Simulation summary

crystal, space group, case, method, remark, result, lab value
CoCuBC, Amm2, -, PET-OMat-S (machine-learned potential), -, bulk modulus K 205 GPa, -
Ni2Cu3, C2/m, +1.2% biaxial strain in the (001) plane, LDA, doubtful, density of states within about 0.2 eV of the Fermi energy 0.784 states/eV per atom, -
beta-Sn-type InSb, -, -, PET-OMat-S (machine-learned potential), -, formation energy per atom 0.0 eV/atom, "InSb (zincblende, F-43m): formation enthalpy = -30.5 kJ/mol (300 K)"
MoS2, -, "sheet, on the lattice of MoSe2", revPBE, -, theoretical minimum direct band gap 1.194 eV, -
Ge5SiN8, I-4, -, PBEsol, -, volume per atom 11 Å3/atom, -
KBa4Sb3O, I4/mcm, -1% uniaxial strain along [001], PBE, -, lattice parameter a 8.980 Å; cell parameter along the c axis 16.67 Å; ρ 4.792 g cm⁻³; average nearest-neighbor distance ⟨dNN⟩ 2.894 Å; min. O–1NN distance 2.567 Å; longest O bond length in the first coordination shell 2.567 Å, "unstrained KBa4Sb3O (I4/mcm): a = 8.824, c = 16.594 Å"
PbRuSe4, Cmmm, -, PBEsol, doubtful: it includes the strain energy of another functional's geometry, formation energy per atom 0.1 eV/atom, -
ZnCdCu2F8, Cccm, -, PBE+U, -, total magnetic moment per atom 0.2 μ_B/atom, -
rock-salt ScBi, Fm-3m, -, PET-OMAD-S (machine-learned potential), -, Hill-averaged shear modulus GH 35.04 GPa; polycrystalline Young's modulus (Hill) 87.70 GPa; elastic tensor component C11 146.4 GPa; elastic tensor component C12 15.00 GPa; elastic tensor component C44 22.37 GPa; Poisson's ratio (Voigt–Reuss–Hill average) 0.251, -
LaLuO3, P3m1, "+1.6% biaxial strain in the (0001) plane, other dimensions held", MACE-MPA-0 (machine-learned potential), -, lowest optical-branch frequency at the BZ center (negative for an imaginary mode) 76.99 1/cm, -
Mn3Ru3In2C2, Pmmm, -, PBE, not the ground state; doubtful: it includes the strain energy of another functional's geometry, total energy with respect to the P-4m2-ordered phase -24.55 meV atom⁻¹, -
PbRu2SnO6, P4/mmm, -, r²SCAN, -, density of states within about 0.2 eV of the Fermi energy 0.935 states/eV per atom, -
Na2SrGeS4, I-42m, -1.5% uniaxial strain along [001], r²SCAN, -, strain averaged over the two transverse directions 0.396 %, -
SnWO5, Pmc2_1, -2% uniaxial strain along [001], r²SCAN, -, static k value 8, -
HfSn2S4Se2, -, "two-dimensional crystal, +1.2% biaxial strain in its plane", PBE, -, theoretical band-gap energy 0.7 eV, -
RbSrBr2I, P4/mmm, -, PBE+SOC, -, volume per atom 47 Å3/atom, -
Tl2Ga2SeTe3, Fmm2, +1.5% uniaxial strain along [100], PBE, doubtful: the gap is so narrow that the bands may be crossed or inverted, theoretical minimum direct band gap 0.328 eV, -
Zn2SeTe, R3m, +1% uniaxial strain along [0001], PBEsol, -, strain averaged over the two transverse directions -0.245 %, -
AuCuSn2, Pmma, -1.5% uniaxial strain along [010], PBE+rVV10L, -, density of states within about 0.2 eV of the Fermi energy 0.363 states/eV per atom, -
Bi2MnFeO6, R3, -3% biaxial strain in the (0001) plane, LDA, -, density of states within about 0.2 eV of the Fermi energy 0.343 states/eV per atom; spin polarization around the Fermi energy -99.22 %; maximum site-projected spin moment 3.451 Bohr magnetons, -
InGa4Sb5, I-4m2, -, PET-OMat-S (machine-learned potential), -, volume per atom 31 Å3/atom, -
Sc6InN7, R-3m, -, LDA, -, formation energy per atom -2.1 eV/atom, -
LuScTi2O7, C2/m, -, PBE, -, theoretical band-gap energy 3.7 eV, -
Zr5CN4, C2/m, +3% biaxial strain in the (001) plane, LAK, -, density of states within about 0.2 eV of the Fermi energy 0.296 states/eV per atom; E_strained − E_unstrained 33.03 meV atom⁻¹; mean in-plane normal stress in the tension-positive convention 13.63 GPa, -
MnZr2Al, Fm-3m, -, LDA, -, total magnetic moment per atom 0.0 μ_B/atom, -
δ-Pd2Al3, -, -, r²SCAN, -, density of states within about 0.2 eV of the Fermi energy 0.214 states/eV per atom, -
Co, Fm-3m, -, PBEsol, -, elastic tensor component C12 192.4 GPa; elastic tensor component C44 162.1 GPa; maximum site-projected spin moment 1.613 Bohr magnetons; Poisson's ratio (Voigt–Reuss–Hill average) 0.293; isotropic aggregate VP 6.419 km/s; S-wave velocity of the polycrystalline material 3.472 km/s, "C12 = 160 GPa (298 K), C44 = 92 GPa (298 K), Poisson's ratio = 0.337 (β (fcc), 298 K); Co (P63/mmc): longitudinal speed of sound = 5.88 km/s (293 K), transverse speed of sound = 3000 m/s; Co (cubic close-packed (fcc), nanocrystalline, Fm-3m): ordered moment = 1.8 μB (film, 21.6 nm, for Co, 300 K, SQUID magnetometry)"
TaW2MoSe8, P3m1, "-3.6% biaxial strain in the (0001) plane, other dimensions held", PBE+D3(BJ), -, average nearest-neighbor distance ⟨dNN⟩ 2.527 Å; min. Se–1NN distance 2.511 Å; longest Se bond length in the first coordination shell 2.555 Å, -
Al3BSb4, P-43m, -3% uniaxial strain along [001], PBE, -, E_strained − E_unstrained 4.588 meV atom⁻¹; uniaxial stress (tension positive) -1.791 GPa, -
MgB2HfO6, R-3, -, MACE-MPA-0 (machine-learned potential), without LO-TO splitting, ω_max(Γ) 1189 1/cm, -
ScMnCo, Amm2, -, optB88-vdW, doubtful: it includes the strain energy of another functional's geometry, formation energy per atom -0.3 eV/atom, -
KAlTe2, I4/mcm, -, BLYP+D3, -, theoretical band-gap energy 1.7 eV, -